First-principles data

compound & symmetry & case & method & remark & result & measured \\
\hline
Ir$_3$Mg$_2$Sb (11$\bar{2}$0) surface & P$\bar{3}$m1 & - & r²SCAN & - & surface energy 1.39 J/m2 & - \\
MgCo$_2$S$_4$ (magnesium cobalt sulfide) & Fd$\bar{3}$m & - & r²SCAN & - & formation energy -0.78 eV/atom & - \\
AsGa$_4$P$_3$ & P$\bar{4}$3m & - & r²SCAN & - & volume 20.9 Å³/atom & - \\
Cs$_4$TiO$_4$ (cesium orthotitanate) & P$\bar{1}$ & (01$\bar{1}$) surface plane & r²SCAN & - & surface energy 0.25 J/m2 & - \\
Lu4Cu3ZnSn4 & P3m1 & - & r²SCAN & - & shear modulus 57 GPa; Young's modulus 140 GPa & - \\
Bi$_2$Pb$_3$Te$_6$ & Cmcm & - & r²SCAN+rVV10 & - & density 7.92 g/cm³; energy above competing phases 39 meV/atom; cohesive energy 3.03 eV/atom & - \\
SbSc$_2$Te & Pmma & - & r²SCAN+rVV10 & - & density 5.51 g/cm³; energy above competing phases 8 meV/atom; cohesive energy 4.71 eV/atom; states at Fermi level 0.47 per eV per atom & - \\
hexagonal indium(III) nitride & - & temperature: 300, grain: 20 & r²SCAN+rVV10 & without scattering by electrons & lattice thermal conductivity in its best direction at 300 K by the Boltzmann equation in r2SCAN 126.66 W/(m K); mean lattice thermal conductivity with one isotope of each element at 300 K by the Boltzmann equation in r2SCAN 119.23 W/(m K); lattice thermal conductivity along a at 300 K by the Boltzmann equation in r2SCAN 113.45 W/(m K); lattice thermal conductivity along b at 300 K by the Boltzmann equation in r2SCAN 113.45 W/(m K); lattice thermal conductivity along c at 300 K by the Boltzmann equation in r2SCAN 126.66 W/(m K) & thermal conductivity 1 W/(cm K) (wurtzite, 300 K), thermal conductivity 120 W/(m K) (295 K) \\
Ca3SbO & Pm-3m & (211) surface & r²SCAN & - & work function 2.82 eV & - \\
GeSe$_2$ (germanium diselenide) & I4$_1$/a & - & HSE06+D3 & - & volume 27.2 Å³/atom & - \\
Y$_2$W$_3$O$_{12}$ (yttrium tungstate) & Pbcn & - & r²SCAN0 & - & formation energy -2.78 eV/atom & - \\
TiRuO4 & Cmmm & - & SCAN & - & net magnetic moment 0.00 μB/atom & - \\
PbPo$_2$Sn$_2$Te & I4/mmm & - & r²SCAN+rVV10 & - & formation energy -0.25 eV/atom & - \\
CsCdAlAs2 & Pnma & (011) surface & r²SCAN+rVV10 & - & surface energy 0.59 J/m2 & - \\
Y2MnTe7 & Cmmm & - & r²SCAN+rVV10 & the magnetic order is undecided & net magnetic moment 0.45 μB/atom & - \\
Al2SnO5 & Pbam & temperature: 300, grain: 20 & Boltzmann equation in r²SCAN & - & mean lattice thermal conductivity at 300 K by the Boltzmann equation in r2SCAN 19.90 W/(m K); lattice thermal conductivity in its worst direction at 300 K by the Boltzmann equation in r2SCAN 12.81 W/(m K); ratio of the best direction's lattice thermal conductivity to the worst's at 300 K by the Boltzmann equation in r2SCAN 2.57; mean width of the phonons, as a share of their frequency, at 300 K by the Boltzmann equation in r2SCAN 1.05 %; share of the lattice thermal conductivity that is tunnelling between modes at 300 K by the Boltzmann equation in r2SCAN 1.53 %; mean lattice thermal conductivity in r2SCAN at 300 K in grains of 20 nm 6.8 W/(m K) & - \\